First-principles data

According to HSEsol, Al5InAs6 (100) (space group #5) (thickness t = 12.2 Å) (remark: doubtful: it includes the strain energy of another functional's geometry) has a surface energy per unit area of 0.9 J m-2.

At the PBEsol level, KS (space group #189) shows an E_f of -1.0 eV atom⁻¹. In the lab, it shows a formation enthalpy of -432 kJ/mol for K2S2 (powder, 298.15 K, National Bureau of Standards selected value from evaluated thermochemical measurements).

According to HISS, Co6ScGe6 (space group #191) has a computed VBM–CBM gap of 0.0 eV.

According to optPBE-vdW, a Sc_Ag (q = 0) center (site 2 of 3) in Ag5IrSc6 (space group #12) (36-atom supercell) has a density of states within about 0.4 eV of the Fermi energy of 0.973 states/eV per atom.

According to HSE06, the (010) surface of BaCaZnAs2 (space group Cmc21) (8.5 Å film) has an ionization potential of 2.3 eV.

At the r2SCAN level, Cu4AgNi (10-10) (space group #164) (thickness t = 9.0 Å) shows a magnetic moment of 0.1 μB/atom.

At the HSE06 level, AlLa4SbSeS (space group #2) shows an E_f of -1.5 eV atom⁻¹.

At the PBEsol level, the (100) surface of LaPdAgSn2 (space group P4/nmm) (9.1 Å film) shows a density of states within about 0.2 eV of the Fermi energy of 0.671 states/eV per atom.

According to r2SCAN+rVV10, Pt2Rh (space group #141) has a density of states within about 0.4 eV of the Fermi energy of 1.559 states/eV per atom.

According to BEEF-vdW, Co3Ru (space group #187) has a density of states within about 0.4 eV of the Fermi energy of 1.172 states/eV per atom, a spin polarisation of the electronic states near the Fermi level of -22.96 % and a largest on-site spin moment of 1.687 μ_B.

At the PBEsol level, PbSnZn2KRb3 (space group #6) shows an electron effective mass of 0.32 m0.

At the HSEsol level, an As_Si center (5-fold site) in Al4Ba2Si3Ge (space group #21) (substituted fraction x = 1/9) shows a density of states within about 0.4 eV of the Fermi energy of 0.296 states/eV per atom.

At the HSE06 level, Cd3SeTe2 (010) (space group #9) (thickness t = 13.5 Å) shows a surface energy per unit area of 0.3 J m-2.

At the r2SCAN+rVV10 level, the (11-20) surface of LiCrSe2 (space group R-3m) (7.3 Å film) shows an E_vac − E_CBM of 4.7 eV.

According to HSE06, Te substituting for P (next to 3 Nb and 3 Ta) in TaNbMoP3 (space group P3m1) (1 in 12) (remark: doubtful: it includes the strain energy of another functional's geometry) has an energy of substitution of 2.6 eV.

According to mTASK, Li substituting for In in corundum-type In2O3 (space group R-3c) (25% Li) has a computed widest band gap in the vicinity of the Fermi level of 3.341 eV and a computed highest occupied to lowest unoccupied eigenvalue gap of 0.039 eV. In experiments on undoped In2O3 (corundum type, R-3c), the band gap is 3.0 eV (approximate).

At the r2SCAN level, AlPt3Fe2 (010) (space group #65) (thickness t = 17.5 Å) (remark: doubtful: it includes the strain energy of another functional's geometry) shows a surface energy per unit area of 2.0 J m-2.

At the LDA level, Ag3Pd2Mg3 (10-10) (space group #189) (thickness t = 18.8 Å) (remark: doubtful: it includes the strain energy of another functional's geometry) shows a surface energy per unit area of 1.5 J m-2.

According to PBEsol+DMFT, SnRh2Sc (space group #123) has a largest persistent d-electron local moment in the paramagnet of 0.059 μ_B and a maximum equal-time d-shell moment of 1.163 μ_B.

At the DD-r2SCANH level, a Cu_As (q = 0) center in CuNaRbAs (space group #11) (32-atom supercell) shows a computed widest band gap in the vicinity of the Fermi level of 1.039 eV and a computed highest occupied to lowest unoccupied eigenvalue gap of 1.039 eV.

According to PBEsol, AgTl2KH4 (space group #44) (remark: doubtful: the cell and its end members may not have kept one structure) has an alloy formation enthalpy from the Imm2 parent compounds Tl3AgH4 and K3AgH4 of -9.685 meV per atom.

According to MACE-MPA-0 (machine-learned potential), Hg3CdSTe3 (space group #38) has a volume of 34 A^3/atom.

According to HSE06, a Sn_Bi center in BiInPt5 (space group #123) (substituted fraction x = 1/4) has a density of states within about 0.4 eV of the Fermi energy of 0.245 states/eV per atom.

At the r2SCAN level, the (001) surface of Ti2Ni3 (space group Cmcm) (6.4 Å film) shows a surface energy per unit area of 2.0 J m-2.

According to PET-OMat-S (machine-learned potential), a Ni_Ti (q = 0) center in Ni5TiSi (space group #123) (vs. pure elements, 28 atoms/cell) has a formation enthalpy of 2.3 eV.

According to HSE06, a Ga_In center in In2Sr6NF (space group #225) (substituted fraction x = 1/8) has a density of states within about 0.4 eV of the Fermi energy of 0.516 states/eV per atom.

According to r2SCAN+rVV10, RhGe4 (10-10) (space group #152) (thickness t = 14.3 Å) has a surface energy per unit area of 1.3 J m-2.

At the r2SCAN level, MnIr3 (space group P63/mmc) (remark: not the ground state) shows a volume of 14 A^3/atom.

According to r2SCAN, Al3Cu4Ag (space group #156) has a density of states within about 0.4 eV of the Fermi energy of 0.275 states/eV per atom.

At the optB86b-vdW level, La6RhSb2 (space group P31m) shows a density of states within about 0.4 eV of the Fermi energy of 1.178 states/eV per atom.

At the PBEsol+DMFT level, CrAl (space group Pnma) shows a computed VBM–CBM gap of 0.0 eV.

At the r2SCAN+rVV10 level, a Ni_Hg center in stannite HgCu2GeS4 (space group #121) (substituted fraction x = 1/4) (remark: doubtful: the moment doesn't fit the electron count, so bands are partly filled on this k-mesh) shows a total spin magnetic moment of the cell of 1.479 μ_B and a largest on-site spin moment of 1.042 μ_B.